Ca4LaB3O10 [Cm] by r²SCAN => cell volume per atom 12.9 Å^3/atom; vs observed: volume 13.01 Å³/atom (diffraction)
W2MoPd [P4/mmm] by GGA-PBEsol => cell volume per atom 15.3 Å^3/atom
Cu3AsTe4 [I-42m] by PET-OMat-S (machine-learned potential) => heat of formation -0.05 eV/atom
In2AlGaAs2Sb2 [Pm] by GAM (remark: without LO-TO splitting) => ω_max(Γ) 300 1/cm